In the lab, ZnO (P63mc) shows a volume of 11.90 Å³/atom (293 K, diffraction). body-centered tetragonal ZnO was studied in rigid-ion Morse (force field), where its atomic volume equals 12.1 Å3/atom.
Within r2SCAN, ordered SrTe0.25S0.75 (Pm-3m) is found to have an atomic volume of 30.4 Å3/atom.